DFT results

crystal	symmetry	theory	calculated bandgap [eV]	experiment
fischesserite (AuAg3Se2)	-	hybrid DFT (HSE06)	0.9	band gap = 0.9 eV (powder, diffuse reflectance)
tungstia (WO3)	Cc	hybrid DFT (HSE06)	4.2	WO3 (P21/c): band gap = 2.7 eV (indirect)